DFT results

## Si4CGe3 (space group Amm2, #38)
GFN1-xTB (tight binding) results
N(E) within ~0.2 eV of E_F: 0.155 states/eV per atom

## Ti5AlI2 (space group I4/mmm, #139), uniaxial [001] strain of -3%
r2SCAN+rVV10 results
remark: doubtful: the average over energy may be far from the value at the Fermi level itself, and can even change the other way
N(E) within ~0.2 eV of E_F: 0.937 states/eV per atom

## TaVSe5 (space group I4mm, #107), P = 2 GPa
PBEsol results
N(E) within ~0.2 eV of E_F: 0.638 states/eV per atom

## LiAu2 (space group P-3m1), +1.2% biaxial strain in the (0001) plane
LDA results
N(E) within ~0.2 eV of E_F: 0.256 states/eV per atom
mean carrier speed at the Fermi energy: 11.78 10⁵ m/s

## niobium monocarbide (space group P63/mmc, #194)
PBEsol results
N(E) within ~0.2 eV of E_F: 0.456 states/eV per atom
mean carrier speed at the Fermi energy: 5.881 10⁵ m/s

## Nb2Se5 (space group I4/mmm, #139)
PBE results
N(E) within ~0.2 eV of E_F: 0.531 states/eV per atom

## Ti4MoAl3 (space group Cm, #8)
r²SCAN results
remark: doubtful: the average over energy may be far from the value at the Fermi level itself, and can even change the other way
N(E) within ~0.2 eV of E_F: 0.731 states/eV per atom

## SrAl2Si2 (space group P-3m1, #164)
RPBE results
N(E) within ~0.2 eV of E_F: 0.122 states/eV per atom

## hexagonal PtSn
LDA results
N(E) within ~0.2 eV of E_F: 0.357 states/eV per atom
mean carrier speed at the Fermi energy: 9.814 10⁵ m/s

## Pd2NiSn (space group Pmmn, #59), same cell size and shape as Ag2NiSn
PBEsol results
remark: doubtful
N(E) within ~0.2 eV of E_F: 0.592 states/eV per atom

## SnGeSi3 (space group R3m, #160), +1% biaxial strain parallel to (0001)
PBEsol results
N(E) within ~0.2 eV of E_F: 0.066 states/eV per atom
strain-induced change in total energy: 2.094 meV atom⁻¹
avg. in-plane stress (+ = tension): 1.550 GPa

## TaSnSe4, two-dimensional crystal, in-plane strain: +2.4%, biaxial
PBEsol results
N(E) within ~0.2 eV of E_F: 0.283 states/eV per atom
strain-induced change in total energy: 9.986 meV atom⁻¹
average in-plane stress (tensile positive): 1.669 N/m

## MgCdSn2Se4 (space group Cmmm, #65), +1.6% strain along [001], no Poisson relaxation
PBE+D3(BJ) results
N(E) within ~0.2 eV of E_F: 0.143 states/eV per atom

## TaTiRe2 (space group P2/m, #10)
PBE results
N(E) within ~0.2 eV of E_F: 0.521 states/eV per atom
mean carrier speed at the Fermi energy: 5.178 10⁵ m/s

## TaAsCl (space group R3m, #160)
PBE+D3(BJ) results
N(E) within ~0.2 eV of E_F: 0.519 states/eV per atom
mean carrier speed at the Fermi energy: 3.743 10⁵ m/s

## ZrVN2 (space group P-3m1, #164), -1.5% biaxial strain parallel to (0001)
LDA results
N(E) within ~0.2 eV of E_F: 0.659 states/eV per atom
mean carrier speed at the Fermi energy: 3.337 10⁵ m/s

## hafnium nitride (space group Fm-3m, #225), same cell size and shape as TiN
r²SCAN results
N(E) within ~0.2 eV of E_F: 0.236 states/eV per atom
mean carrier speed at the Fermi energy: 13.16 10⁵ m/s
isotropic shear modulus μ (Hill approximation): 267.1 GPa
modulus of elasticity (Hill average): 698.6 GPa
elastic constant C11: 1366 GPa
elastic constant C12: 225.8 GPa
expt.: unstrained HfN (cubic, Fm-3m): shear modulus = 202 GPa; unstrained HfN (fcc, Fm-3m): Young's modulus = 530 GPa

## Pb2FeTaO6 (space group P4/mmm)
PBE results
remark: not the ground state
N(E) within ~0.2 eV of E_F: 0.306 states/eV per atom
spin polarisation of the electronic states near the Fermi level: -46.54 %
max. atomic spin moment m_s: 3.307 μ_B
expt.: Pb2FeTaO6 (alloy, R3m): ordered moment = 3.08 μB (for Fe, 10 K, neutron powder diffraction)

## SnGe2 (space group P6/mmm, #191)
PBEsol results
N(E) within ~0.2 eV of E_F: 0.449 states/eV per atom
total-energy difference E − E_P3m1: 143.2 meV atom⁻¹

## CaZn2NSb (space group Pmmm, #47), P = 3 GPa
PBEsol results
N(E) within ~0.2 eV of E_F: 0.274 states/eV per atom

## SnSi5 (space group P3m1), on the lattice of GeSi5
LDA results
N(E) within ~0.2 eV of E_F: 0.081 states/eV per atom

## LaIr3Si2 (space group P6/mmm, #191), -1% biaxial strain parallel to (0001)
r²SCAN results
remark: doubtful
N(E) within ~0.2 eV of E_F: 0.308 states/eV per atom

## CSi9 (space group I-4m2, #119)
LDA results
remark: doubtful
N(E) within ~0.2 eV of E_F: 0.044 states/eV per atom

## BaC2 (space group P6/mmm)
r²SCAN results
N(E) within ~0.2 eV of E_F: 0.247 states/eV per atom
mean carrier speed at the Fermi energy: 8.316 10⁵ m/s